Computed values

vdW-DF-C09 predicts that Ge2SbScS5 [P3m1] has a formation enthalpy of -0.93 eV/atom.
DFT (r2SCAN) predicts that gallium arsenide (remark: without LO-TO splitting) has a maximum zone-center phonon frequency (no LO-TO splitting) of 265 1/cm. Experimentally, GaAs (F-43m) has a highest zone-centre phonon of 269 cm⁻¹ (far-infrared ellipsometry).
revPBE gives Ga2 In1 P3 [No. 146] (at a pressure of 4.5 GPa) a volume of 22.1 A^3/atom.
DFT-PBEsol predicts that an isolated sheet of Sb2 Se1 Te2 (uniaxial strain εxx = -1%, x ∥ shortest lattice vector) has a mean distance to the closest neighbouring atom of 2.929 Å, a vertical distance between the top and bottom atoms of 7.251 Å, a shortest bond length from Sb to its first coordination sphere of 2.794 Å, a distance from Sb to its farthest first-shell neighbor of 3.130 Å and a transverse in-plane strain ε_trans of 0.280 %.
SevenNet-0 (machine-learned potential) gives Y2CoNiO6 [P4mm] a volume of 11.5 A^3/atom.
DFT-PBEsol gives Al1 La2 O6 Ru1 [No. 123] a volume of 11.4 A^3/atom.
MS2 gives Au1 Cu2 [No. 164] a computed band-gap energy of 0.00 eV.
DFT-PBE predicts that B2 Ca3 Fe6 Ni1 [No. 166] has an a-axis lattice constant of 5.205 Å and a c-axis length of 21.70 Å.
DFT-PBEsol predicts that Zn4S2SeTe [Pmm2] has a formation enthalpy of -0.64 eV/atom.
HSE06@PBE predicts that antipolar orthorhombic hafnium oxide (+0.8% equibiaxial strain in (100)) has a computed minimum direct band gap of 5.843 eV. As measured, unstrained HfO2 (phase not stated) has a smallest direct gap of 5.9 eV.
DFT (LDA) predicts that Al3 Co1 [No. 123] has a formation enthalpy of -0.31 eV/atom. Experiment gives Al3 Co1 (phase not stated) a formation enthalpy of -36.4 kcal/mol (298 K).
DFT (LDA) gives Mn3Ag2Cu5 [P4/mmm] a magnetic moment per atom of 1.05 Bohr magnetons per atom.
DFT-PBE predicts that ordered W0.5Mo0.5N [No. 164] (+1% equibiaxial strain in (0001)) has a volume of 10.3 A^3/atom.
DFT-PBE predicts that CrAu4 [I4/m] has a magnetic moment per atom of 0.76 Bohr magnetons per atom.
DFT-PBE gives HfZr3O8 [C2/m] (remark: without LO-TO splitting) a maximum zone-center phonon frequency (no LO-TO splitting) of 752 1/cm.
SevenNet-l3i5 (machine-learned potential) gives ordered Sn0.25Ge0.25Si0.5O2 [No. 6] (remark: without LO-TO splitting) a maximum zone-center phonon frequency (no LO-TO splitting) of 872 1/cm.
rSCAN predicts that hcp tantalum [No. 194] has a volume of 18.5 A^3/atom. As measured, Ta (P-421m) has a volume of 18.44 Å³/atom (295 K, diffraction).
DFT-PBE predicts that La1 Li4 Rb1 [No. 191] ([0001] axis strained by -3%, remaining dimensions unchanged) has a density of states within about 0.2 eV of the Fermi energy of 0.875 states/eV per atom.
PET-MAD-S 1.6 (machine-learned potential) predicts that α-tantalum hemicarbide has a formation enthalpy of -0.72 eV/atom. In experiments on it, the formation enthalpy is -200 kJ/mol (give or take 0.033, derived from data at 1,740 to 1,900 K, at 298 K, from equilibrium pressures of CO).
DFT (LDA) gives 3C-silicon carbide (remark: doubtful: it includes the strain energy of another functional's geometry) a ΔE (vs. P-6m2 phase) of -2104 meV atom⁻¹.
SevenNet-0 (machine-learned potential) predicts that cubic barium zirconate has a volume of 15.4 A^3/atom. In the lab, it shows a volume of 14.73 Å³/atom (diffraction).
RPBE gives ordered LiInSi0.5Ge1.5O6 [No. 1] a computed minimum direct band gap of 3.025 eV.
revPBE predicts that CaZn2Cu3 [Cmmm] (-1.5% uniaxial strain along [100]) (remark: doubtful: the k-mesh, or the interpolation on it, may be too coarse) has a density of states within about 0.2 eV of the Fermi energy of 0.465 states/eV per atom.
DFT-PBE predicts that Co1 Mn1 Pr1 [No. 46] (-1.2% equibiaxial strain in (001)) (remark: doubtful) has a density of states within about 0.2 eV of the Fermi energy of 2.288 states/eV per atom.
PET-OMAD-S (machine-learned potential) predicts that B2 N1 P1 [No. 160] (+0.75% equibiaxial strain in (0001)) has an E_strained − E_unstrained of 1.347 meV atom⁻¹ and a mean biaxial stress (tension positive) of 3.324 GPa.
DFT-PBEsol predicts that ordered CdSe0.75S0.25 [No. 215] has an a-axis lattice constant of 6.008 Å, a crystallographic density Dx of 5.501 g/cc and a mean distance to the closest neighbouring atom of 2.570 Å.
PET-OMat-S+D3(BJ) (machine-learned potential) predicts that Ga1 S1 Sb1 Te2 [No. 160] (remark: doubtful: the cell is unstable against strain in DFT) has an elastic constant C11 of 47.93 GPa, an elastic constant C12 of 64.71 GPa, an elastic constant C13 of 30.64 GPa, an elastic constant C33 of 43.22 GPa and an elastic constant C44 of -23.66 GPa.
rSCAN predicts that Nb1 O4 Ti1 [No. 65] has a density of states within about 0.2 eV of the Fermi energy of 0.554 states/eV per atom.
rigid-ion Morse (force field) predicts that cubic BaSnO3 [Pm-3m] (+1% biaxial strain in the (111) plane) has a volume of 14.2 A^3/atom. As measured, unstrained BaSnO3 (Pm-3m) has a volume of 13.87 Å³/atom (diffraction).
Stillinger-Weber (force field) predicts that wurtzite zinc sulfide [No. 186] (+1% equibiaxial strain in (0001)) (remark: without LO-TO splitting) has a maximum zone-center phonon frequency (no LO-TO splitting) of 470 1/cm. Experimentally, unstrained ZnS (F-43m) has a highest zone-centre phonon of 278 cm⁻¹ (at 16 K, by Raman scattering).
SCAN gives CdHgSSe [R3m] (-1% biaxial strain in the (0001) plane) an E_strained − E_unstrained of 1.222 meV atom⁻¹ and a mean biaxial stress (tension positive) of -0.954 GPa.
DFT (LDA) predicts that rocksalt lead selenide has a shear modulus (VRH average) of 34.37 GPa, a Hill Young's modulus EH of 86.38 GPa, an elastic constant C11 of 154.3 GPa, an elastic constant C12 of 11.59 GPa, an elastic constant C44 of 20.06 GPa and a νH of 0.257. In experiments on it, the shear modulus is 25.3 GPa (rock salt, ultrasonic sound velocity), the Young's modulus is 65.2 GPa (300 K, from measured sound speeds, ultrasonic pulse-echo), the C11 is 123.7 GPa (300 K), the C12 is 19.7 GPa (rock salt, 77.4 K), the C44 is 16 GPa (cubic) and the Poisson's ratio is 0.291 (isotropic average of measured elastic constants).